First-principles data

formula; symmetry; system; method; remark; result; expt.
PtSn intermetallic; Pm-3m; -; DFT (LDA); doubtful: it includes the strain energy of another functional's geometry; energy relative to the P63/mmc structure 380.3 meV/atom; -
CsKTeSe; P3m1; +1.2% uniaxial strain along [11-20]; DFT-PBEsol; -; volume 42.0 Å³/atom; -
FePtCuNi2 intermetallic; Cm; R3m order with 40% unlike pairs; DFT-PBEsol; -; net moment 0.78 μB/atom; -
FeZn6 intermetallic; Fm-3m; +2% biaxial strain in the (111) plane; DFT-r2SCAN; -; "density of states within about 0.2 eV of the Fermi level 0.339 states/eV per atom; spin polarisation near the Fermi level -0.10 %; energy relative to the unstrained cell 6.716 meV/atom; mean in-plane stress, positive in tension 3.297 GPa"; -
Ag3GeF7; R3m; +3% uniaxial strain along [11-20]; DFT-PBEsol; -; "energy relative to the unstrained cell 1.124 meV/atom; uniaxial stress, positive in tension 0.906 GPa"; -
strontium niobium iron oxide Sr3NbFe2O9; P-3m1; -; DFT-PBEsol; doubtful: differences from other cells or methods may come from unequal k-meshes, smearings or other settings; largest spin moment on one atom 2.728 μB; -
Cu2InSn intermetallic; Cmmm; -; PET-OMat-S (machine-learned potential); doubtful: it relaxed to a cell whose proportions differ from the given one's by over 8%; energy of formation 0.17 eV/atom; -
Mg3W2N6; I4/mmm; -; vdW-DF-cx; -; calculated band gap 0.00 eV; -
Hf4TaSe8Te2; P3m1; -; vdW-DF-cx; doubtful: it includes the strain energy of another functional's geometry; energy of formation -1.14 eV/atom; -
LuAlB2O6; R-3; -; SevenNet-0 (machine-learned potential); -; "shear modulus (Hill average) 85.00 GPa; Young's modulus (Hill average) 217.7 GPa; elastic constant C11 351.8 GPa; elastic constant C12 120.0 GPa; elastic constant C13 93.60 GPa; elastic constant C33 217.2 GPa"; -
D03 Fe3Ge; -; spins ferromagnetic; AM05; -; "density of states within about 0.2 eV of the Fermi level 0.751 states/eV per atom; mean Fermi velocity 2.759 10⁵ m/s; spin polarisation near the Fermi level -26.66 %; largest spin moment on one atom 2.535 μB"; Fe3Ge (Pm-3m): ordered moment = 2.2 μB (for Fe, magnetization and Mossbauer spectroscopy)
Ti3C2N; Immm; at 6 GPa; DFT-r2SCAN; -; volume 9.7 Å³/atom; -
lanthanum copper titanium selenide La3CuTiSe7; P6_3; -; AM05; doubtful: it includes the strain energy of another functional's geometry; energy of formation -1.58 eV/atom; -
Li3MoO3Br3; R3; -; PET-OMAD-S (machine-learned potential); without LO-TO splitting; top optical phonon 833 cm-1; -
NbTa2W8 intermetallic; C2/m; -; DFT-r2SCAN; -; energy of formation -0.07 eV/atom; -
WCd12 intermetallic; Im-3; -; MACE-MPA-0 (machine-learned potential); -; "longitudinal speed of sound in a polycrystal 2.855 km/s; transverse speed of sound in a polycrystal 1.223 km/s; elastic Debye temperature 146.4 K"; -